Stillinger-Weber (force field) predicts that 15R-ZnS (space group R3m) (at 3 GPa) has a V/N of 19 A^3/atom. In the lab, ZnS (15-layer polytype, R3m) at ambient pressure shows a volume of 19.85 Å³/atom (diffraction). PBEsol predicts that FeAsI (space group #31) has a lowest zone-center optical phonon frequency (negative if imaginary) of 115.5 1/cm.